fluorite-type NiSi₂ was studied in DFT-LDA, where its density of states within about 0.2 eV of the Fermi energy equals 0.305 states/eV per atom and its avg. Fermi velocity v_F equals 6.974 10⁵ m/s. LiIr (P-6m2) was studied in DFT (PBE), where its density of states within about 0.4 eV of the Fermi energy equals 0.586 states/eV per atom. Within DFT (PBE), a (110)-oriented surface of PtCuO₂ (#53) (4.9 Å film) (remark: doubtful: it includes the strain energy of another functional's geometry) is found to have a surface energy of 1.15 J/m². Within DFT (PBEsol), an In-for-Ge substitution in ThGeSe (#139) (1 in 10) (remark: doubtful) is found to have a substitutional energy of 0.92 eV. A two-dimensional structure of HfTiS₄ (#10) (2 layers) was studied in DFT (PBE), where its conduction band minimum below the vacuum level equals 5.70 eV. A (001)-oriented surface of rock-salt AgCl (10.9 Å film) was studied in DFT (PBEsol), where its average nearest-neighbor distance equals 2.693 Å, its geometric slab thickness excluding atomic radii equals 8.349 Å and its minimum interatomic distance equals 2.667 Å. Within r2SCAN meta-GGA, Cd₂Zn₂S₃Se (#156) is found to have an a of 4.020 Å and a length of lattice vector c of 13.27 Å. Within HSE06 hybrid DFT, the (11-20) surface of In3GaAlSb5 (R3m) (9.0 Å film) is found to have a valence band maximum below the vacuum level of 4.98 eV. Within DFT (PBEsol), a neutral Si monovacancy in alpha-ZrSi (32-atom cell) is found to have a density of states within about 0.4 eV of the Fermi energy of 0.451 states/eV per atom. Within DFT (PBEsol), the (0001) surface of α-quartz GeO2 (P3121) (5.7 Å film) is found to have a conduction band minimum below the vacuum level of 6.06 eV. A neutral S-on-Ag antisite (3-fold site) in Ag2S (Cmcm) (under -1% of biaxial strain in the (001) plane, 24-atom cell, S-rich) was studied in DFT (PBEsol), where its ΔE_f equals 1.28 eV. A (001)-oriented surface of C (#206) (6.7 Å film, hydrogen-capped) was studied in DFT-LDA (remark: doubtful), where its theoretical E_g^dir equals 4.079 eV. Measurements on bulk C (diamond, Fd-3m) find a smallest direct gap of 7.35 eV. Within HSE06@PBE, a (0001)-oriented surface of GaAlO₃ (#148) (17.7 Å film) is found to have a theoretical electronic band gap of 5.60 eV. Measurements on GaAlO3 (alloy, R-3c) find a band gap of 6.45 eV (film, XPS energy-loss onset). A P-for-S substitution in WMoS₂Te₂ (#187) (under -1.6% of biaxial strain in the (0001) plane (on the ordered crystal's own axes), 1 in 8) was studied in rVV10 (remark: doubtful), where its net spin magnetisation per cell equals 0.363 μB and its maximum atom-resolved spin moment equals 0.037 μB. Within PBE+D3(BJ), a two-dimensional structure of 3R-TaS₂ (2 layers) is found to have a density of states within about 0.2 eV of the Fermi energy of 0.739 states/eV per atom. Within MS2, In3GaPSb3 (Amm2) is found to have a theoretical electronic band gap of 0.00 eV. Within SevenNet-0 (machine-learned potential), Li2NbOsO6 (R-3) (remark: doubtful: the cell and its end members may not have kept one structure) is found to have a ΔE_mix vs. R3̄c LiOsO₃ and R3̄c LiNbO₃ of -8.928 meV/atom. A (101̄0)-oriented surface of SnGe (#186) (3.7 Å film, hydrogen-capped) was studied in DFT (PBEsol), where its surface formation energy with respect to the bulk and H₂ molecules equals 0.346 J/m². A neutral Al-on-In antisite (site 2 of 3) in In₃AlN₄ (#6) (32-atom cell) was studied in PBE0@PBE, where its theoretical maximum bandgap in the neighbourhood of the Fermi energy equals 2.167 eV and its theoretical E_gap (HOMO-LUMO) equals 2.167 eV. Within DFT-LDA, CaMgSiCO6 (R3) is found to have an electron effective mass of 0.75 m_0. A two-dimensional structure of TiS₂ (#164) (2 layers) was studied in DFT-LDA (remark: doubtful), where its density of states within about 0.2 eV of the Fermi energy equals 0.163 states/eV per atom. A (001)-oriented surface of Ni (5.2 Å film) was studied in MACE-MPA-0 (machine-learned potential), where its surface energy equals 2.64 J/m². Measurements on Ni (Fm-3m) find a mean surface energy of 2.28 J/m² (solid-vapor surface). Within r2SCAN meta-GGA, a (112̄0)-oriented surface of Li₅TlIn (#160) (11.4 Å film) is found to have a workfunction of 3.55 eV. A neutral native Al interstitial in InAl₄P₅ (#8) (30-atom cell) was studied in DFT-LDA, where its theoretical E_gap (HOMO-LUMO) equals 0.000 eV. Within DFT (PBEsol), a neutral C monovacancy (next to 4 Hf and 2 Ti) in TiHfCN (#119) (32-atom cell, from the pure elements) is found to have a ΔE_f of 1.64 eV. A neutral Ag monovacancy (9-fold site) in Zr₃Ag₄Ge₂ (#157) (27-atom cell) was studied in DFT (PBE), where its average outward breathing displacement of the defect's nearest neighbours equals -0.215 Å and its largest displacement of a host atom equals 0.451 Å. Within DFT (PBEsol), a Cd-for-Mg substitution in Mg₃NH₃ (#221) (1 in 12) is found to have an a of 4.220 Å, a mean distance between the dopant and its 6 nearest neighbours of 2.178 Å and a change in cell volume per atom of 2.195 %. SnSiO4 (P21) was studied in BLYP, where its theoretical maximum bandgap in the neighbourhood of the Fermi energy equals 2.426 eV and its theoretical E_gap (HOMO-LUMO) equals 2.426 eV. A (112̄0)-oriented surface of LaYO₃ (#156) (3.8 Å film) was studied in DFT (PBEsol), where its valence band maximum below the vacuum level equals 4.44 eV. NbS₂ (#194) was studied in PBE+D3(BJ) (remark: doubtful), where its density of states within about 0.4 eV of the Fermi energy equals 0.684 states/eV per atom. A Se-for-N substitution in BaN₂ (#15) (1 in 16) was studied in r2SCAN meta-GGA, where its density of states within about 0.4 eV of the Fermi energy equals 0.515 states/eV per atom. NbMo₂WTe₈ (#6) was studied in PBE+D3(BJ), where its theoretical electronic band gap equals 0.00 eV.